Formula  Symmetry  Case  Method  Remark  Formation energy [eV/atom]  expt.
tetragonal CaRuO2S  #123  -  DFT-PBEsol  -  -1.5  -
trigonal Mg2ZnO3  #164  -  BLYP+D3  doubtful: it includes the strain energy of another functional's geometry  -2.6  -
trigonal Pb2HgI6  #156  -  DFT (LDA)  -  -0.9  -
rhombohedral TiVCN  #160  -  LAK  doubtful: it includes the strain energy of another functional's geometry  -1.1  -
tetragonal Ba2PbGeO6  #123  -  DFT-PBEsol  -  -2.0  -
TaNbSb2O10  Pm  -  DFT-PBEsol  -  -2.0  -
Li2CuNbO4  P-6m2  -  DFT-PBEsol  -  -1.7  -
monoclinic ScTaO4 (scandium tantalate)  #4  -  SCAN  doubtful: it includes the strain energy of another functional's geometry  -3.5  -
monoclinic SnSi2Ge3  #8  Cm-ordered, unlike-pair fraction 50%  DFT-r2SCAN  doubtful: it includes the strain energy of another functional's geometry  0.1  -
orthorhombic TaSbO5  #65  -  DFT-PBEsol  -  -1.7  -
trigonal GaAl2BAs4  #156  -  PET-MAD-S 1.6 (machine-learned potential)  -  -0.3  -
cubic TiSi (titanium monosilicide)  #225  -  RPBE  -  -0.4  TiSi (Pnma): formation enthalpy -39.2 kcal/mol (298 K)
tetragonal Bi2RuAlO6  #123  -  LAK  doubtful: it includes the strain energy of another functional's geometry  -1.5  -
tetragonal MnFe2Co9  #123  -  AM05  doubtful: it includes the strain energy of another functional's geometry  0.1  -
CdHg5Sb4  P-42m  -  DFT (LDA)  doubtful: it includes the strain energy of another functional's geometry  0.2  -
monoclinic Sn4SSeTe2  #12  -  DFT-PBE  -  -0.3  -
monoclinic Al2TaNbSe8  #12  -  DFT-PBEsol  -  -0.7  -
orthorhombic RbDyCoTe3  #63  -  DFT-PBE  -  -1.1  -
M'-yttrium tantalate  -  initial space group Pc  MACE-MPA-0 (machine-learned potential)  -  -3.4  formation enthalpy -2067 kJ/mol (M' monoclinic, powder, 298 K, oxide melt solution calorimetry with literature oxide enthalpies)
tetragonal MnCuAl2  #123  -  DFT-PBE  -  -0.3  -
monoclinic In2PAs  #8  -  PET-OMat-S (machine-learned potential)  -  -0.2  -
Sn2SbAuS5  P3m1  -  DFT-r2SCAN  doubtful: it includes the strain energy of another functional's geometry  -0.2  -
tetragonal Li3PS4 (lithium thiophosphate)  #121  -  BLYP+D3(BJ)  -  -1.2  -
PbZrO3  Pbam  -  DFT-r2SCAN  -  -2.8  -